Calculated properties

We ran GW (G0W0@PBEsol) on C4GeSi3 (#156) ((0001) plane strained biaxially by +0.75%) and found that its calculated direct gap Eg,dir is 4.171 eV.
When CdO6Si2Zn (#146) is calculated with AM05, the cell volume per atom is 10.4 Å³ per atom.
When a 2D sheet of PbSSeSn is calculated with PBE (remark: doubtful), the E_vac − E_CBM is 2.82 eV.
When AgF6K2Tl (#225) is calculated with PET-OMat-S (machine-learned potential), the cell volume per atom is 19.0 Å³ per atom.
When argutite (GeO2) ((001) plane strained biaxially by +1.6%, remaining dimensions unchanged) is calculated with HSE06@PBE, the calculated band gap is 3.53 eV. As measured, unstrained GeO2 (rutile, P42/mnm) has a band gap of 4.68 eV (10 K, optical absorption).
We ran MACE-MPA-0 (machine-learned potential) on Al3GaInN5 (#160) and found that its bulk modulus B0 is 174 GPa.
When Bi4La3Pt3 (#220) is calculated with revTPSS, the calculated band gap is 0.00 eV.
We ran PBE+U on O9PbSr3Ti2 (#123) and found that its cell volume per atom is 13.6 Å³ per atom.
When GeHf2N4 (#6) is calculated with PBEsol, the cell volume per atom is 14.9 Å³ per atom.
We ran PBEsol on Au2Ba (#191) and found that its average Fermi velocity is 6.799 10⁵ m/s.
We ran rev-vdW-DF2 on C2GePb2 (#160) and found that its ρ is 8.882 g cm⁻³, its mean distance to the closest neighbouring atom is 2.226 Å, its length of lattice vector a is 3.239 Å, its c-axis length is 63.10 Å and its avg. 1NN shell distance (Pb site) is 3.232 Å.
We ran PBE on Ge2SSe (#11) and found that its hole effective mass (harmonic mean over directions) is 0.474 m0.